Simulation summary

barium titanate [R-3] by vdW-DF-cx → volume 14 Å³ per atom [lab value: BaTiO3 (R3m): volume = 12.85 Å³/atom (diffraction)]
Pt3Se8 [R-3] by PBEsol → volume 20 Å³ per atom
AsGa<sub>3</sub>Sb<sub>2</sub> [P6<sub>3</sub>mc] by HISS → volume 26 Å³ per atom
potassium hydride [R3m] by LDA → volume 20 Å³ per atom [lab value: KH (Fm-3m): volume = 23.15 Å³/atom (diffraction)]
M-yttrium tantalate [C2/c] by MACE-MPA-0 (machine-learned potential) → volume 13 Å³ per atom [lab value: YTaO4 (P2/c): volume = 12.21 Å³/atom (diffraction)]
MoTa<sub>3</sub> [P2/m] by LDA → volume 17 Å³ per atom
Ge<sub>3</sub>SiTi<sub>4</sub>Y<sub>4</sub> [I4mm] by vdW-DF3-opt1 → volume 20 Å³ per atom
N<sub>4</sub>Si<sub>2</sub>Zr [R3m] by PBEsol → volume 10 Å³ per atom
Ba<sub>2</sub>F<sub>5</sub> [Ibam] by PET-MAD-S 1.6 (machine-learned potential) → volume 17 Å³ per atom
CaLi<sub>2</sub>O<sub>2</sub> [P-3m1] by PBEsol → volume 10 Å³ per atom
B<sub>6</sub>Hf<sub>2</sub>Ti [P6/mmm] by PET-OMat-S (machine-learned potential) → volume 10 Å³ per atom
PtSSe [R-3m] by HSE06+D3(BJ) → volume 19 Å³ per atom